Calculated properties

We ran r2SCAN meta-GGA on Nb₄TaN₅ (P-6m2) (uniaxially strained by +2% along [11-20]) and found that its unit cell dimension a is 2.951 Å, its cell length c is 14.36 Å, its crystal density is 9.421 g/cm3, its mean distance to the closest neighbouring atom is 2.221 Å, its minimum first-shell coordination distance d_min of Ta is 2.216 Å and its maximum distance from Ta to its first-shell neighbors is 2.239 Å.
When SbI₃Cl₈ (P-1) (uniaxially strained by +0.5% along [100]) is calculated with PBE+D3(BJ), the unit cell dimension a is 7.142 Å, the unit-cell edge length b is 7.116 Å, the cell length c is 7.696 Å, the crystal density is 3.397 g/cm3, the mean distance to the closest neighbouring atom is 2.448 Å and the minimum first-shell coordination distance d_min of I is 2.386 Å. In experiments on SbI3Cl8 (P-1), a = 7.09 Å (single crystal, single-crystal X-ray diffraction, on the paper's own axes).
When AlBP₂ (C2/m) (uniaxially strained by -1% along [010]) is calculated with rev-vdW-DF2, the unit cell dimension a is 24.11 Å, the unit-cell edge length b is 3.345 Å, the cell length c is 6.037 Å, the crystal density is 2.757 g/cm3, the mean distance to the closest neighbouring atom is 2.032 Å and the minimum first-shell coordination distance d_min of B is 1.771 Å.
We ran DFT (PBE) on Ti₄ZrN₅ (R-3m) and found that its unit cell dimension a is 3.057 Å, its cell length c is 37.45 Å, its crystal density is 5.797 g/cm3 and its mean distance to the closest neighbouring atom is 2.148 Å.